Simulation summary

Compound, Space group, Case, Theory, Remark, Result, lab value
alpha-Si3N4, -, +2% biaxial strain in the (0001) plane, PBE, -, strain-induced change in total energy 12.16 meV/atom; mean in-plane stress (negative in compression) 9.111 GPa, -
CuCrTiS4, Ima2, -, PBE, -, magnetic moment per atom 0.4 μ_B/atom, -
FeCoNi2, Pmm2, +0.5% uniaxial strain along [001], MACE-MPA-0 (machine-learned potential), -, atomic volume 11 A^3/atom, -
CeZn5, P6/mmm, +2.4% biaxial strain in the (11-20) plane, LDA, -, maximum local spin moment 0.582 μ_B, -
Zn2InGaO5, P6_3/mmc, +4.5% biaxial strain in the (0001) plane, PBE, -, conduction-band effective mass 0.17 m_0, unstrained Zn2InGaO5 (P63/mmc): electron mass = 0.2 m_e (Seebeck coefficient against carrier density)
ordered Ta0.25Nb0.75Si0.75Ge0.25, Pm, -, vdW-DF-cx, "doubtful: the cells may differ in a second way, such as a distortion that only some of them made, so their differences needn't come from the stated change", N(E) within ~0.2 eV of E_F 0.473 states/eV per atom, -
ordered GaTe0.5Se0.25S0.25, P3m1, -, HSE06@PBE, -, calculated VBM–CBM gap 0.6 eV, -
FeB-type LaSi, -, at 3 GPa, PBEsol, -, calculated VBM–CBM gap 0.0 eV, "LaSi (Pnma) at ambient pressure: band gap = 0 eV (metallic, no gap)"
L12 Pd3Fe, -, -, MEAM (force field), -, atomic volume 14 A^3/atom, -
ordered Sc0.5Al0.5N, P-6m2, +3% shear strain between [1-100] and [0001], GW (G0W0 from PBE), -, calculated VBM–CBM gap 2.7 eV, -
GaAl2B3N6, P3m1, +4.5% shear strain between [11-20] and [1-100], WC, doubtful, conduction-band effective mass 0.59 m_0, -
HfTiVN3, P3m1, -, r2SCAN, -, N(E) within ~0.2 eV of E_F 0.480 states/eV per atom, -
β-Li3PO4, -, -1.5% biaxial strain in the (100) plane, PET-MAD-S 1.6 (machine-learned potential), -, atomic volume 9 A^3/atom, unstrained Li3PO4 (Pmn21): volume = 9.72 Å³/atom (diffraction)
ScCrO3, R3c, spins ferromagnetic, PBE+U, -, calculated VBM–CBM gap 2.4 eV, -
Sn4Si3C, P3m1, -, PET-MAD-S 1.6 (machine-learned potential), without LO-TO splitting, maximum zone-center phonon frequency (no LO-TO splitting) 583 cm⁻¹, -
NiZn, R-3m, on the lattice of CuZn, vdW-DF-cx, -, magnetic moment per atom 0.0 μ_B/atom, -
MoSTe, R3m, -, GW (G0W0 from PBE), -, calculated VBM–CBM gap 0.6 eV, -
VNbSe4, Pmma, -, HSE06, -, magnetic moment per atom 0.3 μ_B/atom, -
ordered Cd0.75Zn0.25Te0.5Se0.5, Cmm2, -0.5% biaxial strain in the (010) plane, Stillinger-Weber (force field), -, strain-induced change in total energy 0.425 meV/atom; mean in-plane stress (negative in compression) -0.452 GPa, -
HfSiC2, P3m1, P3m1 order with 25% unlike pairs, PBEsol, -, a-axis lattice constant 3.292 Å; c 11.05 Å; volumetric mass density 7.388 g/cc; mean nearest-neighbor separation 1.980 Å, -
Bi2SSeTe, R3m, -, PET-OMAD-S+D3(BJ) (machine-learned potential), -, lowest zone-centre optic mode frequency (negative when imaginary) 48.30 cm⁻¹, -
WSiC2, P3m1, P3m1 order with 25% unlike pairs, rev-vdW-DF2, doubtful: it includes the strain energy of another functional's geometry, energy difference ΔE with respect to the P63mc ordered configuration -99.09 meV/atom, -
Cd4S3Se, P3m1, -, HSE06@PBE, -, calculated minimum direct band gap 1.640 eV, -
PtSi5C5Sn, P3m1, +2.4% uniaxial strain along [1-100], PBE, -, N(E) within ~0.4 eV of E_F 0.125 states/eV per atom, -